formula	symmetry	case	functional	remark	result	measured
rhombohedral CuIn2Bi	R3m	pressure: 6 GPa	r²SCAN	-	volume 23 Å³ per atom	-
orthorhombic Zn3SSeTe	Imm2	uniaxially strained by +3% along [010]	r²SCAN	-	hole mass (harmonic mean over directions) 0.298 m_e; energy relative to the unstrained cell 5.037 meV/atom; uniaxial stress, positive in tension 2.263 GPa	-
Li14Mn2O9	P-3	+3% biaxial strain in the (0001) plane	SCAN+rVV10	-	net magnetic moment 0.4 μB per atom	-
hexagonal HfTiP	P-62m	-	r²SCAN	doubtful: two programs disagree under PBEsol	extinction coefficient at 589 nm 3.927	-
monoclinic CsSiH	P2_1/m	-	r²SCAN	without LO-TO splitting	highest zone-center phonon frequency 1908 cm⁻¹	-
cubic Ni2TiO4	Fd-3m	-	optB88-vdW	-	net magnetic moment 0.6 μB per atom	-
monoclinic Ca2N2Cl	C2/c	-	HSE06	doubtful: it includes the strain energy of another functional's geometry	formation energy -1.2 eV per atom	-
tetragonal ZrCuGe	I4/mmm	-	OFR2	-	volume 16 Å³ per atom	-
tetragonal Ti3Co5Al2	P4/mmm	-	SevenNet-0 (machine-learned potential)	-	volume 13 Å³ per atom	-
tetragonal RbCdCl2Br	P4/mmm	uniaxially strained by +2% along [001]	r²SCAN0	-	theoretical smallest direct gap 4.421 eV; energy relative to the unstrained cell 1.574 meV/atom; uniaxial stress, positive in tension 0.935 GPa	-
orthorhombic NaKSe	Cmme	-	PBEsol	-	volume 34 Å³ per atom	NaKSe (Pnma): volume 28.00 Å³/atom (diffraction)
orthorhombic AuCuZn2	Pmmn	(001) biaxial strain, ε = -2.4%	HSE06	-	theoretical band gap 0.0 eV	-
monoclinic CsK2TlCl4	P2/m	(010) biaxial strain, ε = +1%	PET-OMat-S (machine-learned potential)	-	volume 36 Å³ per atom	-
rhombohedral COS	R3m	-	LDA	-	hole mass (harmonic mean over directions) 3.018 m_e; shear modulus (Hill average) 5.72 GPa; Young's modulus (Hill average) 14.81 GPa; elastic constant C11 16.66 GPa; elastic constant C12 8.89 GPa	-
tetragonal Pu2InGe	P4/mmm	-	PET-OMat-S (machine-learned potential)	not the ground state	formation energy -0.4 eV per atom	-
tetragonal ordered Ba0.5Sr0.5Co2P4	P4/mmm	(001) biaxial strain, ε = +2%	r²SCAN	doubtful	energy relative to the unstrained cell 8.594 meV/atom	-
monoclinic ordered Y2Co2In0.5Ga0.5	C2	magnetic ordering: ferromagnetic	HSE06	doubtful	volume 21 Å³ per atom	-
tetragonal TiCoNiAl	P4/nmm	-	PBEsol	-	density of states within about 0.4 eV of the Fermi level 0.804 states/eV per atom; energy relative to the F-43m order 72.52 meV/atom	-
tetragonal ordered SnS0.5Se0.5	P4/mmm	-	PBEsol	-	volume 25 Å³ per atom	-
LiCuAg3Zn4	Imm2	+1.5% biaxial strain in the (010) plane	PBEsol	-	volume 15 Å³ per atom	-
triclinic C26H26Br2N2O3	P-1	-	HSE06+D3(BJ)	doubtful: the cell isn't fully relaxed	mean electron effective mass 6.17 electron masses	-
beta-Y2NCl3	-	uniaxially strained by +1.2% along [010]	r²SCAN	-	mean electron effective mass 1.41 electron masses	-
Fe4Ni5	I4/mmm	-	MACE-MPA-0 (machine-learned potential)	-	lowest optical phonon at the zone centre (negative if imaginary) 148.4 cm⁻¹	-
monoclinic ordered Cd0.5Zn0.5Se0.75Te0.25	C2	-	r²SCAN+D3(BJ)	-	mean electron effective mass 0.10 electron masses	-
trigonal NbW2MoS8	P3m1	uniaxially strained by +2.4% along [1-100]	GFN1-xTB (tight binding)	doubtful: it relaxed to a cell whose proportions differ from the given one's by over 8%	volume 17 Å³ per atom	-
Rb4PtAs2	R-3m	at 4.5 GPa	PBEsol	-	volume 32 Å³ per atom	-
Mn3Sn	Fm-3m	-4.5% uniaxial strain along [001]	r²SCAN+rVV10	not the ground state	density of states within about 0.2 eV of the Fermi level 0.784 states/eV per atom; mean Fermi velocity 3.709 10⁵ m/s; spin polarisation near the Fermi level -53.75 %; largest spin moment on one atom 3.894 μB	unstrained Mn3Sn (hexagonal, AB-stacked breathing kagome, P63/mmc): ordered moment 3 μB (for Mn, neutron diffraction)
monoclinic Sr2Mn2CP2	C2/m	-	MS-B86bl	-	density of states within about 0.2 eV of the Fermi level 0.633 states/eV per atom	-
monoclinic Fe2PtPd4Ni5	Pm	-	MACE-MPA-0 (machine-learned potential)	-	lowest optical phonon at the zone centre (negative if imaginary) 72.29 cm⁻¹	-
orthorhombic Mn2Ni3Au3	Pmmm	-	HISS	doubtful: it relaxed to a cell whose proportions differ from the given one's by over 8%	density of states within about 0.2 eV of the Fermi level 0.250 states/eV per atom; spin polarisation near the Fermi level -17.76 %; largest spin moment on one atom 4.530 μB	-
Rh5Mn	P4/mmm	-	SevenNet-0 (machine-learned potential)	doubtful: it relaxed to a cell whose proportions differ from the given one's by over 8%	formation energy 0.0 eV per atom	-
Cu3As2O8	P-1	-0.75% uniaxial strain along [100]	PBEsol	not the ground state	volume 12 Å³ per atom	unstrained Cu3As2O8 (P21/c): volume 11.85 Å³/atom (diffraction)